cubic perovskite barium stannate, boron atom occupying a tin lattice site, 1 in 8
functional: PBEsol
calculated maximum gap around the Fermi energy: 1.142 eV
calculated E$_{LUMO}$ − E$_{HOMO}$: 0.000 eV
experimental value: undoped BaSnO3 (cubic perovskite, Pm-3m): band gap 2.95 eV (single crystal, optical transmission)

SrH2O2 (Pnma)
functional: HSE06
calculated maximum gap around the Fermi energy: 5.923 eV
calculated E$_{LUMO}$ − E$_{HOMO}$: 5.923 eV

Ca$_2$TiO$_4$ (Fddd, #70)
functional: vdW-DF-cx
calculated maximum gap around the Fermi energy: 3.714 eV
calculated E$_{LUMO}$ − E$_{HOMO}$: 3.714 eV

La$_2$SnO$_5$ (Pbam, #55), hydrogen atom occupying an oxygen lattice site (next to 4 La), 1 in 20
functional: SOGGA
calculated maximum gap around the Fermi energy: 2.209 eV
calculated E$_{LUMO}$ − E$_{HOMO}$: 0.000 eV

Cs3MnCl5 (I4/mcm)
functional: DD-r2SCANH
calculated maximum gap around the Fermi energy: 7.519 eV
calculated E$_{LUMO}$ − E$_{HOMO}$: 7.519 eV
max. atomic spin moment m$_s$: 4.531 Bohr magnetons

PbTi$_2$SnO$_6$ (Amm2, #38)
functional: GW (G0W0 from r2SCAN)
calculated maximum gap around the Fermi energy: 3.036 eV
calculated E$_{LUMO}$ − E$_{HOMO}$: 3.036 eV

Cd$_2$HgTe$_3$ (C2, #5), neutral tellurium vacancy (4-fold site), 24-atom cell
functional: HSE12s
calculated maximum gap around the Fermi energy: 0.613 eV
calculated E$_{LUMO}$ − E$_{HOMO}$: 0.613 eV

MgTa2O6 (P42/mnm)
functional: HSE06
calculated maximum gap around the Fermi energy: 4.441 eV
calculated E$_{LUMO}$ − E$_{HOMO}$: 4.441 eV
experimental value: optical gap 4.28 eV (at an unstated temperature, from the absorption edge in transmission, on a single crystal)

Ba$_2$YB$_2$O$_6$Cl (P2$_1$/m, #11)
functional: HSEsol
calculated maximum gap around the Fermi energy: 5.678 eV
calculated E$_{LUMO}$ − E$_{HOMO}$: 5.678 eV

TaNbO$_5$ (P2$_1$/m, #11), nitrogen atom occupying an oxygen lattice site (next to 3 Nb), 10% N
functional: PBEsol
calculated maximum gap around the Fermi energy: 0.672 eV
calculated E$_{LUMO}$ − E$_{HOMO}$: 0.000 eV

GeSi5 (R3)
functional: DD-r2SCANH
calculated maximum gap around the Fermi energy: 0.978 eV
calculated E$_{LUMO}$ − E$_{HOMO}$: 0.978 eV

stannite copper cadmium germanium selenide (I-42m, #121)
functional: GW (G0W0 from r2SCAN)
calculated maximum gap around the Fermi energy: 0.221 eV
calculated E$_{LUMO}$ − E$_{HOMO}$: 0.221 eV
experimental value: band gap 1.2 eV (tetragonal stannite, single crystal, 300 K, optical absorption)